According to PBEsol, Ba2TiTaO6 (P4/mmm) (-3% biaxial strain in the (110) plane) has an atomic volume of 12.7 Å^3/atom. According to PBE, Si2CGe (P-4m2) (+2% biaxial strain in the (001) plane) has an atomic volume of 15.8 Å^3/atom. According to PBEsol, R-Nb2O5 (+1% uniaxial strain along [100]) has an atomic volume of 13.9 Å^3/atom. In the lab, unstrained Nb2O5 (C2/m) shows a volume of 14.64 Å³/atom (diffraction). According to PBE, cubic AgTe3 (Im-3m) (-0.75% uniaxial strain along [111]) has an atomic volume of 29.0 Å^3/atom. In experiments on unstrained AgTe3 (R3m), the volume is 28.44 Å³/atom (diffraction). According to PET-MAD-S 1.6 (machine-learned potential), monoclinic ordered Zr0.25Ti0.75N (C2/m) (+0.75% uniaxial strain along [001]) has an atomic volume of 10.3 Å^3/atom. According to PBEsol, Cu3Au-type Pt3Zn has an atomic volume of 14.6 Å^3/atom. In experiments on it, the volume is 14.75 Å³/atom (diffraction). According to r2SCAN, hexagonal ordered Ge0.5Si0.5O2 (P6_3) (at 3 GPa) has an atomic volume of 15.4 Å^3/atom. At the LDA level, monoclinic ordered LiTa0.5Nb0.5O3 (C2/m) shows an atomic volume of 11.4 Å^3/atom. At the PET-OMAD-S (machine-learned potential) level, MnAl6 (Cmcm) (+0.75% biaxial strain in the (001) plane) shows an atomic volume of 15.1 Å^3/atom. At the PET-OMat-S (machine-learned potential) level, ω-Zr (P6/mmm) shows an atomic volume of 23.2 Å^3/atom. Measurements on Zr (Im-3m) find a volume of 23.72 Å³/atom (diffraction). According to PET-OMat-S (machine-learned potential), Ge3SiO8 (P2/m) (+1.6% uniaxial strain along [001]) has an atomic volume of 9.4 Å^3/atom. According to PBE, hexagonal SiC (P-6m2) has an atomic volume of 11.1 Å^3/atom. In the lab, SiC (R3m) shows a volume of 10.36 Å³/atom (diffraction). According to PET-OMat-S (machine-learned potential), VW4Si10 (I4/mmm) has an atomic volume of 13.5 Å^3/atom. According to SevenNet-0 (machine-learned potential), WNb2 (Fmmm) has an atomic volume of 17.7 Å^3/atom. According to MACE-MPA-0 (machine-learned potential), CoNiSi2 (Pmc21) has an atomic volume of 11.9 Å^3/atom. At the PBE level, rhombohedral VTiO3 (R-3) (+1% biaxial strain in the (0001) plane) (remark: not the ground state) shows an atomic volume of 10.4 Å^3/atom. At the PBE level, orthorhombic CrCoO4 (Cmcm) shows an atomic volume of 11.8 Å^3/atom. Experimentally, it has a volume of 11.92 Å³/atom (diffraction). At the PET-MAD-S 1.6 (machine-learned potential) level, rhombohedral ordered Mg0.4Cd0.4Hg0.2S (R3m) shows an atomic volume of 24.4 Å^3/atom. According to rev-vdW-DF2, orthorhombic Y2Se3 (Pnma) has an atomic volume of 24.2 Å^3/atom. At the PBEsol level, cubic W2CoTa (F-43m) (remark: not the ground state) shows an atomic volume of 15.0 Å^3/atom. At the PBE level, hcp Co (P6_3/mmc) shows an atomic volume of 10.8 Å^3/atom. Experimentally, it has a volume of 11.08 Å³/atom (diffraction). According to SevenNet-l3i5 (machine-learned potential), monoclinic CuRhCo6Ta4 (Cm) (at 4.5 GPa) has an atomic volume of 13.0 Å^3/atom. According to GFN1-xTB (tight binding), trigonal ordered W0.5Mo0.5SSe (P3m1) has an atomic volume of 18.3 Å^3/atom. According to PBEsol, AgGaSeTe (Cc) (-2.4% biaxial strain in the (001) plane) has an atomic volume of 26.5 Å^3/atom. At the MACE-MPA-0 (machine-learned potential) level, Sr2AlNbO6 (I4/m) shows an atomic volume of 12.2 Å^3/atom. At the r2SCAN level, hexagonal Pd2ThH2 (P6/mmm) shows an atomic volume of 13.6 Å^3/atom. According to PBEsol, rock-salt SrS (Fm-3m) (+3.6% biaxial strain in the (110) plane) has an atomic volume of 28.0 Å^3/atom. Experiment gives unstrained SrS (Fm-3m) a volume of 27.27 Å³/atom (diffraction). According to PET-MAD-S 1.6 (machine-learned potential), PtRh2Ni3Al6 (Pmm2) has an atomic volume of 12.8 Å^3/atom. At the LAK level, orthorhombic Ta2F (Fmmm) shows an atomic volume of 16.7 Å^3/atom. According to LDA, FeCoB (Ima2) has an atomic volume of 8.3 Å^3/atom. According to r2SCAN, rhombohedral Al2YLaO6 (R32) (+2.4% uniaxial strain along [11-20]) has an atomic volume of 10.7 Å^3/atom. According to GFN1-xTB (tight binding), monoclinic ordered Sn0.125Ge0.125Si0.75 (Pm) (+0.75% uniaxial strain along [010]) has an atomic volume of 23.3 Å^3/atom.